We ran PBEsol on Cu4TeSeS6 in P1, #1 (remark: doubtful: it relaxed to a cell whose proportions differ from the given one's by over 8%) and found that its photon energy at which the absorption coefficient reaches 10 μm⁻¹ is 1.081 eV, its reflectance (589 nm) is 43.55 %, its refractive index n (λ = 589 nm) is 3.895, its k at 589 nm is 1.907, its refractive index n (λ = 193 nm) is 1.898 and its k at 193 nm is 1.870. When Sr2Ti3O8 in C2/m is calculated with rMS-RPBEl, the photon energy at which the absorption coefficient reaches 10 μm⁻¹ is 3.744 eV, the reflectance (589 nm) is 15.29 %, the refractive index n (λ = 589 nm) is 2.284, the k at 589 nm is 0.000, the refractive index n (λ = 193 nm) is 2.531 and the k at 193 nm is 0.993. We ran HSE03 on CaAg2S2 in P-3m1 and found that its photon energy at which the absorption coefficient reaches 10 μm⁻¹ is 3.454 eV, its reflectance (589 nm) is 21.16 %, its refractive index n (λ = 589 nm) is 2.682, its k at 589 nm is 0.222, its refractive index n (λ = 193 nm) is 2.195 and its k at 193 nm is 1.722. We ran HSE06 on Bi2Se3 in P-42_1c, #114 and found that its photon energy at which the absorption coefficient reaches 10 μm⁻¹ is 2.070 eV, its reflectance (589 nm) is 43.16 %, its refractive index n (λ = 589 nm) is 4.753, its k at 589 nm is 0.592, its refractive index n (λ = 193 nm) is 0.914 and its k at 193 nm is 1.922. We ran PBEsol on Ca2AuO2I in R-3m, #166 ((10-10) in-plane biaxial strain of -0.75%) and found that its photon energy at which the absorption coefficient reaches 10 μm⁻¹ is 3.109 eV, its reflectance (589 nm) is 18.16 %, its refractive index n (λ = 589 nm) is 2.485, its k at 589 nm is 0.000, its refractive index n (λ = 193 nm) is 2.302 and its k at 193 nm is 1.370. We ran HSE06 on Ca5Bi2O2 in P4/mmm, #123 ((001) in-plane biaxial strain of +2.4%) and found that its photon energy at which the absorption coefficient reaches 10 μm⁻¹ is 2.251 eV, its reflectance (589 nm) is 27.57 %, its refractive index n (λ = 589 nm) is 3.169, its k at 589 nm is 0.349, its refractive index n (λ = 193 nm) is 0.972 and its k at 193 nm is 1.677. We ran HSEsol on ScHSSe in Cmc2_1, #36 ((010) in-plane biaxial strain of +1%) and found that its photon energy at which the absorption coefficient reaches 10 μm⁻¹ is 3.074 eV, its reflectance (589 nm) is 18.64 %, its refractive index n (λ = 589 nm) is 2.519, its k at 589 nm is 0.000, its refractive index n (λ = 193 nm) is 1.726 and its k at 193 nm is 1.352. When Ca3NiMnO6 in R-3c, #167 is calculated with PBEsol (remark: not the ground state; doubtful: two programs disagree under PBEsol), the photon energy at which the absorption coefficient reaches 10 μm⁻¹ is 2.814 eV, the reflectance (589 nm) is 19.19 % and the refractive index n (λ = 589 nm) is 2.552. We ran PBEsol on SrPbSn2O6 in I-42m, #121 ((100)-plane biaxial strain: +3%, cell clamped out of plane) and found that its photon energy at which the absorption coefficient reaches 10 μm⁻¹ is 2.820 eV, its reflectance (589 nm) is 21.92 %, its refractive index n (λ = 589 nm) is 2.741, its k at 589 nm is 0.214, its refractive index n (λ = 193 nm) is 1.990 and its k at 193 nm is 1.336. When AgGaSeSO8 in Cm, #8 is calculated with B1WC, the photon energy at which the absorption coefficient reaches 10 μm⁻¹ is 6.139 eV, the reflectance (589 nm) is 7.420 %, the refractive index n (λ = 589 nm) is 1.749, the k at 589 nm is 0.000, the refractive index n (λ = 193 nm) is 2.043 and the k at 193 nm is 0.218. When SnZrTi2O8 in P422, #89 is calculated with PBEsol, the photon energy at which the absorption coefficient reaches 10 μm⁻¹ is 3.412 eV, the reflectance (589 nm) is 22.06 %, the refractive index n (λ = 589 nm) is 2.764, the k at 589 nm is 0.132, the refractive index n (λ = 193 nm) is 2.320 and the k at 193 nm is 1.941. We ran PBEsol on hexagonal LiO (+0.75% strain applied along the [1-100] axis) and found that its photon energy at which the absorption coefficient reaches 10 μm⁻¹ is 4.145 eV, its reflectance (589 nm) is 10.92 %, its refractive index n (λ = 589 nm) is 1.986, its k at 589 nm is 0.029, its refractive index n (λ = 193 nm) is 1.831 and its k at 193 nm is 0.016. When Ca3Mg2Cu2As4 in P-3m1, #164 is calculated with r2SCAN, the photon energy at which the absorption coefficient reaches 10 μm⁻¹ is 2.156 eV, the reflectance (589 nm) is 37.21 %, the refractive index n (λ = 589 nm) is 4.088, the k at 589 nm is 0.394, the refractive index n (λ = 193 nm) is 1.611 and the k at 193 nm is 2.193. We ran r2SCAN+D3(BJ) on SO2 in Aea2 (+1.6% uniaxial strain along [100], other dimensions held) and found that its photon energy at which the absorption coefficient reaches 10 μm⁻¹ is 3.829 eV, its reflectance (589 nm) is 7.734 %, its refractive index n (λ = 589 nm) is 1.770, its k at 589 nm is 0.000, its refractive index n (λ = 193 nm) is 1.197 and its k at 193 nm is 0.049. Measurements on SO2 (Aea2) find a refractive index of 1.48 (film, at 670 nm, 85 K, two-angle laser interferometry). When chalcopyrite AgInSe2 in I-42d, #122 (uniaxial [001] strain of +2.4%, laterally clamped) is calculated with HSE06, the photon energy at which the absorption coefficient reaches 10 μm⁻¹ is 2.497 eV, the reflectance (589 nm) is 21.61 %, the refractive index n (λ = 589 nm) is 2.698, the k at 589 nm is 0.304, the refractive index n (λ = 193 nm) is 2.195 and the k at 193 nm is 1.453. As measured, unstrained AgInSe2 (chalcopyrite, I-42d) has a refractive index of 2.62 (at 10600 nm). We ran PBE0-1/3 on Sr2Ca2AsBiO in I4mm, #107 ((110) in-plane biaxial strain of +3%) and found that its photon energy at which the absorption coefficient reaches 10 μm⁻¹ is 3.499 eV, its reflectance (589 nm) is 20.02 %, its refractive index n (λ = 589 nm) is 2.620, its refractive index n (λ = 193 nm) is 1.964 and its k at 193 nm is 1.855. We ran evGW0@PBEsol on Hf2TeSeH2Br2 in Pm, #6 and found that its photon energy at which the absorption coefficient reaches 10 μm⁻¹ is 2.960 eV, its reflectance (589 nm) is 24.24 %, its refractive index n (λ = 589 nm) is 2.940, its k at 589 nm is 0.000, its refractive index n (λ = 193 nm) is 2.374 and its k at 193 nm is 2.023. When In2PbF4 in I4/mmm, #139 is calculated with evGW0@r2SCAN, the photon energy at which the absorption coefficient reaches 10 μm⁻¹ is 3.572 eV, the reflectance (589 nm) is 15.56 %, the refractive index n (λ = 589 nm) is 2.303, the k at 589 nm is 0.000, the refractive index n (λ = 193 nm) is 1.281 and the k at 193 nm is 1.264. We ran r2SCAN+rVV10 on Sb2STe2 in P2/m, #10 (+1% strain applied along the [010] axis) and found that its photon energy at which the absorption coefficient reaches 10 μm⁻¹ is 0.945 eV, its reflectance (589 nm) is 62.63 %, its refractive index n (λ = 589 nm) is 5.150, its k at 589 nm is 4.160, its refractive index n (λ = 193 nm) is 0.981 and its k at 193 nm is 1.487. When SnSi5N8 in Pm, #6 ([010], [001] shear strain component = +6.75%) is calculated with HSE06, the photon energy at which the absorption coefficient reaches 10 μm⁻¹ is 5.864 eV, the reflectance (589 nm) is 11.04 %, the refractive index n (λ = 589 nm) is 1.995, the k at 589 nm is 0.000, the refractive index n (λ = 193 nm) is 2.433 and the k at 193 nm is 0.267. We ran HSE06 on KAlSe2 in I4/mcm (+2.4% biaxial strain in the (001) plane, other dimensions held) and found that its photon energy at which the absorption coefficient reaches 10 μm⁻¹ is 4.770 eV, its reflectance (589 nm) is 13.52 %, its refractive index n (λ = 589 nm) is 2.163, its k at 589 nm is 0.000, its refractive index n (λ = 193 nm) is 2.574 and its k at 193 nm is 1.547. We ran r2SCAN on ScAgS2O8 in C2/m, #12 and found that its photon energy at which the absorption coefficient reaches 10 μm⁻¹ is 5.447 eV, its reflectance (589 nm) is 7.266 %, its refractive index n (λ = 589 nm) is 1.738, its k at 589 nm is 0.000, its refractive index n (λ = 193 nm) is 1.608 and its k at 193 nm is 0.237. When Cu2CdSiSe4 in I-42m, #121 is calculated with PBE0, the photon energy at which the absorption coefficient reaches 10 μm⁻¹ is 3.214 eV, the reflectance (589 nm) is 23.50 %, the refractive index n (λ = 589 nm) is 2.881, the k at 589 nm is 0.026, the refractive index n (λ = 193 nm) is 2.456 and the k at 193 nm is 1.436. We ran r2SCANh on InWN3 in Pmc2_1, #26 ((001) in-plane biaxial strain of +3%) and found that its photon energy at which the absorption coefficient reaches 10 μm⁻¹ is 2.513 eV, its reflectance (589 nm) is 35.61 %, its refractive index n (λ = 589 nm) is 3.958, its k at 589 nm is 0.073, its refractive index n (λ = 193 nm) is 1.984 and its k at 193 nm is 1.867. We ran DSH on SbScO3 in R3m, #160 and found that its photon energy at which the absorption coefficient reaches 10 μm⁻¹ is 5.584 eV, its reflectance (589 nm) is 11.45 %, its refractive index n (λ = 589 nm) is 2.023, its k at 589 nm is 0.000, its refractive index n (λ = 193 nm) is 2.655 and its k at 193 nm is 0.644. We ran HSE06 on Ca3MgZn2N2As2 in Pm and found that its photon energy at which the absorption coefficient reaches 10 μm⁻¹ is 2.835 eV, its reflectance (589 nm) is 25.86 %, its refractive index n (λ = 589 nm) is 3.068, its k at 589 nm is 0.058, its refractive index n (λ = 193 nm) is 1.623 and its k at 193 nm is 1.851. We ran PBEsol on BN in F-43m (+3.6% shear strain between [110] and [001]) and found that its photon energy at which the absorption coefficient reaches 10 μm⁻¹ is 8.602 eV, its reflectance (589 nm) is 14.01 %, its refractive index n (λ = 589 nm) is 2.197, its k at 589 nm is 0.000, its refractive index n (λ = 193 nm) is 2.495 and its k at 193 nm is 0.000. When unstrained BN (F-43m) is measured, the refractive index is 2.1 (300 K, infrared). We ran r2SCAN on ZrSnSi2O8 in I-4, #82 ((001) in-plane biaxial strain of -3%) and found that its photon energy at which the absorption coefficient reaches 10 μm⁻¹ is 4.862 eV, its reflectance (589 nm) is 11.33 %, its refractive index n (λ = 589 nm) is 2.015, its k at 589 nm is 0.000, its refractive index n (λ = 193 nm) is 2.285 and its k at 193 nm is 0.486. We ran TASK on Cs2Zn2AsP in P-6m2, #187 and found that its photon energy at which the absorption coefficient reaches 10 μm⁻¹ is 2.373 eV, its reflectance (589 nm) is 24.30 %, its refractive index n (λ = 589 nm) is 2.924, its k at 589 nm is 0.229, its refractive index n (λ = 193 nm) is 1.632 and its k at 193 nm is 1.510. When Ir8Te5S7 in P1 (+2.4% biaxial strain in the (001) plane) is calculated with HSE06, the photon energy at which the absorption coefficient reaches 10 μm⁻¹ is 1.209 eV, the reflectance (589 nm) is 48.99 %, the refractive index n (λ = 589 nm) is 4.847, the k at 589 nm is 1.954, the refractive index n (λ = 193 nm) is 1.978 and the k at 193 nm is 2.199. We ran SCAN0 on AgCuHgSiSe4 in I-4 and found that its photon energy at which the absorption coefficient reaches 10 μm⁻¹ is 2.277 eV, its reflectance (589 nm) is 26.59 %, its refractive index n (λ = 589 nm) is 3.103, its k at 589 nm is 0.272, its refractive index n (λ = 193 nm) is 2.221 and its k at 193 nm is 1.532. We ran r2SCAN on CuCNS in P6_3mc, #186 and found that its photon energy at which the absorption coefficient reaches 10 μm⁻¹ is 3.290 eV, its reflectance (589 nm) is 17.43 %, its refractive index n (λ = 589 nm) is 2.433, its k at 589 nm is 0.000, its refractive index n (λ = 193 nm) is 1.579 and its k at 193 nm is 0.738.